Computed values

Q: What does PET-OMat-S (machine-learned potential) give for a substitutional S impurity at the Sb site (7-fold site) in Ba5Sb4 (space group P2_1/c) (1 of 16 replaced)?
A: The substitution energy is -1.61 eV.

Task: estimate the PBEsol result for a substitutional P impurity at the N site in Li2N2U (space group P-3m1) (1 of 18 replaced).
Answer: substitution energy 1.84 eV

Task: estimate the PBEsol result for Cd4S2SeTe (space group Amm2) (remark: doubtful: the gap is so narrow that the bands may be inverted).
Answer: average electron effective mass 0.06 mₑ

Q: What does r²SCAN+D3(BJ) give for a neutral Sc vacancy defect (site 1 of 2) in InN3Sc2 (space group C2/c) (36 atoms/cell) (remark: doubtful: the moment doesn't fit the electron count, so bands are partly filled on this k-mesh)?
A: The cell spin magnetic moment is 2.879 μ_B and the largest local spin magnetic moment μ_spin is 0.357 μ_B.

Q: What does HSE03 give for a (101) slab of GaHf4Zn (space group P4/mcc) (4.0 Å thick film)?
A: The E_vac − E_F is 3.79 eV.

Task: estimate the r²SCAN result for BiO6PbSb (space group P312).
Answer: polycrystalline transverse sound velocity 2.324 km s⁻¹ and θ_D from the mean sound velocity 311.2 K

Task: estimate the HSE06 result for a neutral Ir antisite on the Ge site (site 3 of 3) in Ge7Ir5 (space group I4mm) (36 atoms/cell).
Answer: density of electronic states g(E) within roughly 0.4 eV on either side of the Fermi level 0.287 states/eV per atom

Q: What does r²SCAN give for a substitutional Pb impurity at the In site (6-fold site) in In3Pd2 (space group P-3m1) (3.7% Pb-doped) (remark: doubtful: differences from other cells or methods may come from unequal k-meshes, smearings or other settings)?
A: The average bond length at the dopant site (6 nearest neighbors) is 2.832 Å.

Task: estimate the LDA result for Pt2SiY (space group Pnma).
Answer: calculated energy gap 0.00 eV

Q: What does HSE06 give for CGeSi8 (space group R3m) (remark: doubtful: it includes the strain energy of another functional's geometry)?
A: The heat of formation is 0.22 eV/atom.

Q: What does r²SCAN give for Cl substituting for O (site 1 of 2) in Sr3IrO6 (space group R-3) (1 in 24) (remark: not the ground state)?
A: The cell spin magnetic moment is 11 μ_B and the largest local spin magnetic moment μ_spin is 1.389 μ_B.

Q: What does r²SCAN give for Pb substituting for Ag in Zr2Ag (space group I4/mmm) (1 in 9)?
A: The density of electronic states g(E) within roughly 0.4 eV on either side of the Fermi level is 0.696 states/eV per atom.

Task: estimate the r²SCAN result for a neutral Cr antisite on the P site (site 1 of 3) in CrIr3La2P4 (space group P-4m2) (30 atoms/cell) (remark: not the ground state).
Answer: average outward displacement of the defect's nearest neighbors 0.079 Å and maximum host-atom displacement 0.115 Å

Task: estimate the PBEsol result for Br3HfK (space group P6_3/mmc).
Answer: atomic volume 29.1 Å³/atom

Task: estimate the r²SCAN result for a neutral Ca vacancy defect in CaNi3O4 (space group Pm-3n) (32 atoms/cell).
Answer: average outward displacement of the defect's nearest neighbors 0.015 Å and maximum host-atom displacement 0.065 Å

Q: What does r²SCAN give for neutral H at an interstitial site in Ba2In2O5 (barium indate) (space group Pmm2) (36-atom cell, chemical potentials of the pure elements)?
A: The defect formation energy is -0.27 eV.

Task: estimate the MACE-MPA-0 (machine-learned potential) result for neutral C at an interstitial site in Pd5ScTe (space group P4/mmm) (28-atom cell, chemical potentials of the pure elements).
Answer: defect formation energy 2.20 eV

Task: estimate the HSE06 result for V substituting for W (site 2 of 3) in Ta3W3C2N4 (space group P3m1) (8.33% V).
Answer: density of electronic states g(E) within roughly 0.4 eV on either side of the Fermi level 0.088 states/eV per atom

Task: estimate the SG4 result for chalcopyrite zinc tin phosphide (space group I-42d).
Answer: calculated largest energy gap near the Fermi level 0.804 eV and calculated energy separation between the highest filled and lowest empty states 0.804 eV
As measured, it has a band gap of 1.45 eV (chalcopyrite).

Q: What does r²SCAN+rVV10 give for Ni7PdSb4Zr4 (space group Cmc2_1) (dopants far apart)?
A: The density of electronic states g(E) within roughly 0.4 eV on either side of the Fermi level is 0.575 states/eV per atom.

Q: What does rev-vdW-DF2 give for Co3Cu3Pt2 (space group C222)?
A: The density of electronic states g(E) within roughly 0.4 eV on either side of the Fermi level is 1.146 states/eV per atom, the spin polarisation near the Fermi level is -65.22 % and the largest local spin magnetic moment μ_spin is 1.739 μ_B.

Q: What does PBEsol give for Pb4S5Sn (space group R-3m)?
A: The length of lattice vector a is 4.151 Å, the lattice parameter c is 50.84 Å, the mass density is 7.276 g cm⁻³, the mean nearest-neighbor separation is 2.927 Å and the smallest interatomic separation is 2.886 Å.

Task: estimate the HISS result for a neutral Sn vacancy defect in a sheet of At4MgSn (36 atoms/cell).
Answer: ionization potential (IP) 6.04 eV

Q: What does HSE06 give for V substituting for Zn in ilmenite-type ZnSnO3 (space group R-3) (25% V)?
A: The calculated largest energy gap near the Fermi level is 3.074 eV, the calculated energy separation between the highest filled and lowest empty states is 0.000 eV, the cell spin magnetic moment is 2.998 μ_B and the largest local spin magnetic moment μ_spin is 2.622 μ_B.
When undoped ZnSnO3 (R-3) is measured, the optical gap is 3.7 eV (at an unstated temperature, by optical absorption).